Simulation summary

| Compound | Symmetry | Case | lab value | Functional | Remark | Result |
|---|---|---|---|---|---|---|
| cinnabar-type CdTe | P3121 | +3% biaxial strain in the (10-10) plane | unstrained CdTe (F-43m): band gap = 1.5 eV (bulk) | B3LYP | doubtful: the step to a band edge, which was taken from another method's bands, may not hold here | theoretical smallest direct gap 1.059 eV |
| ordered In0.5Ga0.5S | - | nanosheet, uniaxially strained by +1% along a shortest lattice vector | - | PBE | - | unit-cell edge length a 3.787 Å; b-axis lattice constant 6.519 Å; average nearest-neighbor distance 2.399 Å; thickness excluding van der Waals radii 4.969 Å; longest Ga bond length in the first coordination shell 2.658 Å; transverse in-plane strain ε_trans -0.240 % |
| Ba2CoWO6 | Fm-3m | +1.5% biaxial strain in the (001) plane | unstrained Ba2CoWO6 (Fm-3m): optical gap = 2.6 eV (single crystal, surface photovoltage at room temperature) | r²SCAN+rVV10 | - | theoretical energy band gap 0.00 eV |
| D022 MoAl3 | - | - | MoAl3 (phase not stated): band gap = 0 eV (metallic, no gap) | PBE | - | theoretical energy band gap 0.00 eV |